- gamma-germanium nitride: SevenNet-l3i5+D3(BJ) (machine-learned potential) mean atomic volume 10 Å^3/atom
- InGaY2N4 (space group P-42m), (100) plane strained biaxially by +1.5%: DFT-PBE mean atomic volume 16 Å^3/atom
- K2PNO6 (space group Pm): DFT-PBEsol lattice parameter along the a axis 4.542 Å, unit-cell parameter b 5.628 Å, cell parameter along the c axis 6.984 Å, calculated density 2.121 g cm⁻³, mean NN distance 1.632 Å, cell angle beta (conventional cell) 106.0 °
- TaReAl10 (space group P312): DFT-PBE (remark: doubtful: it includes the strain energy of another functional's geometry) heat of formation -0.2 eV/atom
- GaNbTaO6 (space group P4_2nm), at 7.5 gigapascals: DFT-PBE mean atomic volume 11 Å^3/atom
- wurtzite cadmium sulfide (space group P6_3mc): DFT (LDA) mean atomic volume 24 Å^3/atom [experiment: volume 25.12 Å³/atom (diffraction)]
- Mn4InAlB4 (space group Cmmm), AFM, alternating (001) planes: DFT-PBEsol calculated density 7.016 g cm⁻³, mean NN distance 2.024 Å
- TiAl3 (titanium trialuminide) (space group Cmmm): LAK mean atomic volume 16 Å^3/atom
- BiScSe2Te, freestanding sheet: DFT-PBEsol theoretical minimum vertical band gap 0.995 eV
- InScSe3 (space group P6_3/mmc): DFT (LDA) heat of formation -0.9 eV/atom
- HfMoCN (space group R3m), lattice parameters set to TiMoCN values: PW91 theoretical band gap E_g 0.0 eV
- Ge5SiP6 (space group Cm), -1.2% uniaxial strain along [100]: PET-OMAD-S+D3(BJ) (machine-learned potential) strain energy E_s 0.420 meV per atom, uniaxial normal stress (compression negative) -0.613 GPa